Simulation summary

Formula & Space group & System & Functional & Remark & Result & measured \\
\hline
CaMgSc2Zn4 & R-3m & (10-10) surface, 6.8 Å film & PBEsol & - & work function 3.41 eV & - \\
CuInSTe(010) & Cc, monoclinic & 4.1 Å thick layer & PBEsol & - & ionization energy 5.11 eV & - \\
GdTe3 (gadolinium tritelluride) & Cmcm, orthorhombic & - & rVV10 & - & lowest optical phonon at the zone centre (negative if imaginary) 28.58 cm⁻¹ & - \\
4H-elemental silver & P63/mmc, hexagonal & substitutional Si (Si_Ag) (site 1 of 2), 1 of 36 replaced & PBEsol & - & density of states within about 0.4 eV of the Fermi level 0.274 states/eV per atom & - \\
LaTa2Ir2 & I4/mmm, tetragonal & neutral La on the Ta site (La_Ta), periodic cell with 25 atoms & optB88-vdW & - & density of states within about 0.4 eV of the Fermi level 0.588 states/eV per atom & - \\
AlBP2 & Pmn21 & (100) surface, 15.5 Å film & HSE06 & - & calculated smallest direct gap 2.257 eV & - \\
Mg2SeI2 & R-3m, rhombohedral & 2D form, 2-layer slab & r²SCAN+rVV10 & - & calculated smallest direct gap 3.710 eV & - \\
TiMn2Pt3 & Cmmm, orthorhombic & - & LDA & not the ground state & net magnetic moment 1.13 μB/atom & - \\
In2Ga3BAs6 & Pmm2 & neutral In vacancy (site 1 of 2), 24-atom cell & r2SCAN & - & calculated gap between filled and empty levels 0.000 eV & - \\
Ni6ZnGa8 & R-3, rhombohedral & neutral Ga self-interstitial (Ga_i), supercell size: 30 atoms, reference: pure elements & r2SCAN & - & formation energy 0.68 eV & - \\
Ca3Mg2Ga4 & C2/m & neutral H interstitial, 27-atom cell & r2SCAN & - & density of states within about 0.4 eV of the Fermi level 0.419 states/eV per atom & - \\
Hf2Cu3Ga & Fmmm, orthorhombic & - & r2SCAN & - & formation energy -0.26 eV/atom & - \\
K2TeBr4 & I4/mmm, tetragonal & - & r2SCAN & - & mean electron effective mass 0.60 m_e & - \\
ScAuO3 & Cmmm, orthorhombic & neutral Au vacancy (V_Au) (site 2 of 2), supercell size: 30 atoms, reference: pure elements & r2SCAN & - & formation energy 4.24 eV & - \\
ScTiAs2 & C2/m, monoclinic & - & PET-MAD-S 1.6 (machine-learned potential) & - & formation energy -1.27 eV/atom & - \\
CaPdBi & Pnma & (100) surface, 11.1 Å film & PBEsol & doubtful: the cells may differ in a second way, such as a distortion that only some of them made, so their differences needn't come from the stated change & work function 3.88 eV & - \\
wurtz-stannite Ag2CdSiS4 & - & As dopant on a S site (As_S) (site 1 of 3), 1 of 16 replaced & TPSSh & doubtful & calculated widest gap near the Fermi level 0.710 eV & undoped Ag2CdSiS4 (Pmn21): band gap = 2.56 eV (powder, diffuse reflectance) \\
Ta2C (ditantalum carbide) & P-31m, trigonal & (10-10)-oriented surface, 10.9 Å thick layer & r2SCAN & - & density of states within about 0.2 eV of the Fermi level 0.480 states/eV per atom & - \\
MnFe2CoNi8 & P4/mmm, tetragonal & - & PBEsol & - & density of states within about 0.4 eV of the Fermi level 0.935 states/eV per atom; spin polarisation near the Fermi level -22.82 %; largest spin moment on one atom 2.918 μB & - \\
Hf3ZrFe4 & P4/mmm, tetragonal & - & MACE-MPA-0 (machine-learned potential) & - & elastic constant C44 65.24 GPa; Poisson's ratio (Hill average) 0.274; longitudinal speed of sound in a polycrystal 4.655 km/s; transverse speed of sound in a polycrystal 2.596 km/s; elastic Debye temperature 344.8 K & - \\
Ti2Ru & P4/mmm, tetragonal & Au dopant on a Ru site (Au_Ru), 1 of 8 replaced & OFR2 & doubtful: it includes the strain energy of another functional's geometry & substitution energy 1.13 eV & - \\
Ni3Ag3Au2In16 & I222 & - & r2SCAN & - & formation energy -0.09 eV/atom & - \\
CsCl-type LuCd(110) & - & 10.2 Å thick layer & PBEsol & - & surface energy 1.20 J/m2 & - \\
Ba2AuGa3Ge4 & P-4m2, tetragonal & neutral Ga vacancy (V_Ga) (5-fold site), periodic cell with 30 atoms & HSEsol & - & density of states within about 0.4 eV of the Fermi level 0.316 states/eV per atom & - \\